Calculated properties

DFT (PBE) gives Mo4SSe7 [P3m1] (+1% biaxial strain in the (0001) plane) a calculated direct gap E_g,dir of 0.917 eV.
PBE+U predicts that hexagonal Cs2KNi3F9 [P63/mmc] has a volume per atom of 15.3 Å³ per atom.
DFT (r2SCAN) gives orthorhombic Ba2Ta2O7 [Imma] (ε_biax = +0.75% in the (010) plane) a strain energy of 1.193 meV atom⁻¹ and a mean in-plane stress (negative in compression) of 1.890 GPa.
hybrid DFT (HSE06) predicts that an ultrathin sheet of cadmium(II) chloride (CdCl2) has an ionization energy of 9.00 eV.
DFT (PBEsol) gives a sheet of TaAsCl (+1.6% uniaxial strain along a shortest lattice vector) (remark: doubtful: the cells may differ in a second way, such as a distortion that only some of them made, so their differences needn't come from the stated change) an electron work function of 5.06 eV.
DFT (PBEsol) predicts that orthorhombic Zr2SiN4 [Imma] has a calculated bandgap of 0.70 eV.
DFT (r2SCAN) predicts that hexagonal tantalum diboride has a mass per unit volume of 12.26 g cm⁻³, a mean NN distance of 2.002 angstrom, a unit-cell parameter a of 3.091 angstrom, a c of 3.314 angstrom and a mean Ta-site bond distance (CN = 12) of 2.435 angstrom. In experiments on it, the density is 12.5 g/cm³ and a = 3.067 Å (polycrystal, X-ray diffraction).
MACE-MPA-0 (machine-learned potential) gives rhombohedral In2GaAlSe6 [R3] an E_form of -0.51 eV per atom.